(0001)-oriented GaNHF surface (P-3m1, #164) by r²SCAN+rVV10 => ionization potential (semilocal DFT) 11.52 eV, depth of the conduction band minimum below the vacuum level in semilocal DFT 8.57 eV
Ti2HgO (R-3m, #166) by DFT (r2SCAN) => density 9.15 g/cm³, E_coh 4.55 eV/atom, total DOS at the Fermi energy 0.403 per eV per atom
hafnium triselenide (P21/m, #11) by rev-vdW-DF2 => theoretical band gap 0.0 eV [experimental value: band gap 1.02 eV]
Mg3Ni2 (P4132, #213) by DFT (r2SCAN) => net magnetization 0.0 μB per atom